At the revTPSS level, ReWMoO9 (space group P2/m, #10) shows a density of states within about 0.4 eV of the Fermi energy of 0.122 states/eV per atom.

At the DFT (PBEsol) level, Au2CuSn3 (space group P6_3/mmc, #194) ((0001) in-plane biaxial strain of -2.25%) shows a density of states within about 0.4 eV of the Fermi energy of 0.338 states/eV per atom, an elastic strain energy of 11.66 meV per atom and an average in-plane normal stress (+ tensile, − compressive) of -3.816 GPa.

According to DFT (PBE), Hf2TiVO8 (space group P2/m, #10) (+4.5% [001]/[010] shear strain) has a largest local magnetic moment (spin contribution) of 0.999 Bohr magnetons, an elastic strain energy of 8.067 meV per atom and a shearing stress (τ) of 4.959 GPa.

At the r2SCAN meta-GGA level, rosiaite-type lead metaantimonate (under an applied pressure of 6 GPa) shows an average volume per atom of 13.9 Å³/atom. When PbSb2O6 (P-31m) at ambient pressure is measured, the volume is 14.49 Å³/atom (diffraction).

At the PW91 level, SrPbTi2O6 (space group Fm-3m, #225) shows a G_Hill of 107.9 GPa, an E_VRH of 270.7 GPa, an elastic tensor component C11 of 319.1 GPa, an elastic tensor component C12 of 116.3 GPa and an elastic tensor component C44 of 112.4 GPa.

At the DFT (PBEsol) level, Sc2InGaO6 (space group P-6m2, #187) shows a conduction-band effective mass of 0.39 mₑ.

According to AM05, WAl (space group Cmmm, #65) has a density of states within about 0.2 eV of the Fermi energy of 0.456 states/eV per atom and a mean Fermi velocity ⟨v_F⟩ of 6.891 10⁵ m/s.

According to r2SCAN meta-GGA, BaSr2Sn3O9 (space group P4/mmm, #123) has a calculated electronic band gap of 1.90 eV.

According to RPBE, AuCuSn2 (space group R3, #146) has a formation energy per atom of 0.01 eV/atom.

According to SevenNet-l3i5+D3(BJ) (machine-learned potential), aluminum monoxycarbide (Al2CO) (space group F-43m, #216) has a G_Hill of 62.77 GPa, an E_VRH of 165.4 GPa, a maximum zone-centre phonon frequency ω_max of the modelled cell of 784.1 cm-1 and a ΔE relative to the R3m configuration of 7.676 meV per atom.

According to DFT (PBEsol), L10 PtMn (+1.5% [100]/[001] shear strain) has a total magnetic moment per atom of 0.00 μB/atom.

At the HSE06@PBE level, Cs2LiBiBr6 (space group P4/mmm, #123) (in the Cs2LiBiI6 lattice) shows a calculated E_g^dir of 2.012 eV.

According to DFT (PBEsol), B2 ScCd (space group Pm-3m, #221) has a density of states within about 0.2 eV of the Fermi energy of 1.106 states/eV per atom and a mean Fermi velocity ⟨v_F⟩ of 3.095 10⁵ m/s.

At the SevenNet-0+D3(BJ) (machine-learned potential) level, Hf2ZrSnS8 (space group I-42m) shows a formation energy per atom of -1.30 eV/atom.

According to PET-OMAD-S (machine-learned potential), PdAu (space group R-3m, #166) (uniaxially strained by +2.4% along [1-100], zero transverse strain) has an elastic strain energy of 6.328 meV per atom and a uniaxial stress σ (positive in tension) of 5.186 GPa.

According to HSE06@PBE, HfSi7C8 (space group Pm, #6) has a calculated electronic band gap of 2.53 eV.